When NaSr2TlCl6 (space group R3) is calculated with PET-OMAD-S (machine-learned potential), the softest optical mode frequency at q = 0 (negative if unstable) is 42.97 cm⁻¹.
In experiments on unstrained ZrSiO4 (zircon, tetragonal, I41/amd), the highest zone-centre phonon is 1008 cm⁻¹ (Raman spectroscopy). When zircon (ZrSiO4) (+4.5% biaxial strain in the (110) plane, other dimensions held) is calculated with DFT (PBEsol) (remark: without LO-TO splitting), the highest-frequency Γ mode without LO–TO splitting is 871 cm⁻¹.
We ran TM on Ga5Al3Sb2As6 (space group Amm2) (remark: doubtful: it includes the strain energy of another functional's geometry) and found that its formation energy referenced to the Amm2 phases of Ga5Al3Sb8 and Ga5Al3As8 is 14.76 meV per atom.
When CaLaIrCu (space group Amm2) is calculated with HSE06 hybrid DFT, the transverse wave speed cT in a polycrystalline solid is 1.936 km s⁻¹ and the θD from the mean sound velocity is 223.9 K.
In the lab, unstrained Li2O (Fm-3m) shows a static permittivity of 8.1 (single crystal, 298 K). When Li2O (space group Fm-3m) (+2.4% biaxial strain in the (110) plane) is calculated with r2SCAN+D3(BJ)-ATM, the ε(0) is 7.3.
We ran DFT (PBEsol) on CdZn4Se2Te3 (space group R3m) (+1% uniaxial strain along [1-100]) and found that its volume per atom is 26.9 Å^3/atom.
We ran G0W0+BSE on CaV2O6 (space group C2/m) and found that its Eb^exc of the direct-exciton ground state is 1.875 eV, its lowest optically allowed excitonic transition energy is 3.271 eV and its n at 589 nm including e–h interaction is 1.991.
We ran DFT (PBEsol) on FrKCl2 (space group R-3m) and found that its softest optical mode frequency at q = 0 (negative if unstable) is 60.49 cm⁻¹, its average ε∞ is 2.552, its n∞ (orientational average) is 1.597 and its signed birefringence (nε − nω) is 0.006.
When In5GaN4As2 (space group P1) is calculated with DFT (PBEsol), the volume per atom is 18.0 Å^3/atom.
We ran r2SCAN meta-GGA on Cs2AsNO6 (space group Pmm2) and found that its electron effective mass m* is 0.90 m₀.
We ran PBE0 on SnBi4S7 (space group P-3m1) (+2.4% uniaxial strain along [11-20]) and found that its computed band-gap energy is 1.54 eV.
We ran HISS on Ga3AlP3Sb (space group R3m) and found that its computed direct band gap is 0.982 eV and its harmonic mean of the directional hole effective masses is 0.213 m₀.
When stannite Ag2ZnSiS4 is calculated with PET-OMAD-S (machine-learned potential), the C44 is 29.69 GPa, the ν (Hill average) is 0.352, the vL (polycrystal) is 4.710 km s⁻¹, the transverse wave speed cT in a polycrystalline solid is 2.249 km s⁻¹ and the θD from the mean sound velocity is 276.6 K.
We ran WC on TaRu5Si4 (space group P4/mmm) and found that its volume per atom is 13.1 Å^3/atom.
We ran r2SCAN meta-GGA on MoWAl (space group Cmcm) and found that its electronic density of states near the Fermi level (within about 0.2 eV) is 0.512 states/eV per atom, its Drude ħω_p (rms average over x, y and z) is 5.626 eV and its direction-averaged ρλ is 10.31 10⁻¹⁶ Ω m².
We ran DFT (PBEsol) on PtRh2Al4 (space group Cmmm) and found that its computed band-gap energy is 0.00 eV.